How well do first-principles methods describe (NH4)2Ni(SO4)2·6H2O (P21/c)?

Volume: lab: 8.77 Å³/atom (diffraction); 8.78 Å³/atom (298 K, diffraction) | calculated: r2SCAN+U+rVV10 8.35 Å³/atom
Density: lab: 1.923 g/cm³ (298 K); 1.92 g/cm³ (nickelboussingaultite); 1.93 g/cm³ | calculated: r2SCAN+U+rVV10 2.01 g/cm³